Computed values

ordered Sc₀.₆Ga₀.₄N (C2/m, No. 12), in the unit cell of Sc₃Al₂N₅
functional: hybrid DFT (HSE06)
theoretical VBM–CBM gap: 2.25 eV

Ge2SnS2Te (Imm2)
functional: DFT (PBEsol)
theoretical VBM–CBM gap: 0.00 eV

AlB₅N₆ (R3, No. 146), at 2 GPa
functional: DFT (PBE)
theoretical VBM–CBM gap: 5.29 eV

Al₂HgBa₂O₆ (R3̄m, No. 166), in the unit cell of Ba₂HgGa₂O₆
functional: HSE06@PBE
theoretical VBM–CBM gap: 2.52 eV

GaAlO3 (R32), +2% biaxial strain in the (0001) plane
functional: DFT (PBEsol)
theoretical VBM–CBM gap: 3.60 eV
lab value: GaAlO3 (alloy, R-3c): band gap = 6.45 eV (film, XPS energy-loss onset)

strontium titanium oxide (SrTiO₃) (Amm2, No. 38)
functional: DFT (PBEsol)
theoretical VBM–CBM gap: 1.89 eV
lab value: SrTiO3 (cubic perovskite): band gap = 3.25 eV (indirect)

Ti₂NbSi₂Ge (P2/m, No. 10), (001)-plane biaxial strain: +4.5%
functional: DFT (PBEsol)
theoretical VBM–CBM gap: 0.00 eV

GaAl2PAs2 (P3m1), +1.5% biaxial strain in the (0001) plane
functional: DFT (PBE)
theoretical VBM–CBM gap: 0.86 eV

CuMgO₂ (Amm2, No. 38)
functional: PBE+D3(BJ)
theoretical VBM–CBM gap: 0.00 eV

AlB₂N₃ (Cmc2₁, No. 36), at 8 GPa
functional: GLLB-SC
theoretical VBM–CBM gap: 6.97 eV

ZrCo₆SiGe₅ (P6mm, No. 183), (0001) biaxial strain, ε∥ = +3%, ε⊥ = 0
functional: DFT (PBEsol)
theoretical VBM–CBM gap: 0.00 eV

SnGeSi2O8 (Cmm2)
functional: HSE06@PBE
theoretical VBM–CBM gap: 4.38 eV

ordered Ge₀.₃₇₅Si₀.₆₂₅ (P3m1, No. 156), (0001)-plane biaxial strain: -2%
functional: DFT (PBE)
theoretical VBM–CBM gap: 0.16 eV

YB3O6 (Ibam)
functional: HSE06@PBE
theoretical VBM–CBM gap: 7.03 eV

NiCoSi₄ (P4/mmm, No. 123), uniaxially strained by -2.25% along [100]
functional: DFT (PBE)
theoretical VBM–CBM gap: 0.00 eV

SiPBr (Ima2, No. 46), uniaxially strained by +2% along [001]
functional: PBE+D3(BJ)
theoretical VBM–CBM gap: 0.96 eV

MgCd (Fd-3m), on the lattice of LiCd
functional: DFT (r2SCAN)
theoretical VBM–CBM gap: 0.00 eV

Sn2GeSi (Pmm2)
functional: TPSS
theoretical VBM–CBM gap: 0.00 eV

TiMo3Se3Te5 (P3m1), -1.5% biaxial strain in the (0001) plane
functional: optB88-vdW
theoretical VBM–CBM gap: 0.00 eV

Al₆P₅As (P3m1, No. 156)
functional: rSCAN
theoretical VBM–CBM gap: 1.61 eV

SiO2 (P6222), -0.8% biaxial strain in the (11-20) plane
functional: HSE06@PBE
theoretical VBM–CBM gap: 7.42 eV
lab value: unstrained SiO2 (phase not stated): band gap = 9.0 eV (300 K)

BaSrHfZrO6 (F-43m)
functional: DFT (PBE)
theoretical VBM–CBM gap: 3.42 eV

ordered Si₀.₅Ge₀.₅ (P6₃mc, No. 186), (112̄0)-plane biaxial strain: -1.5%
functional: hybrid DFT (HSE06)
theoretical VBM–CBM gap: 0.59 eV
lab value: Si0.5Ge0.5 (alloy, amorphous): optical gap = 1.43 eV (film, hydrogenated a-Si,Ge:H, about 50 at.% Ge, magnetron sputtered, Tauc plot)

ordered Mg₀.₅Zn₀.₅O (Cm, No. 8), uniaxially strained by +4.5% along [001]
functional: DFT (r2SCAN)
theoretical VBM–CBM gap: 2.26 eV
lab value: Mg0.5Zn0.5O (alloy, P63mc): band gap = 4.5 eV (film)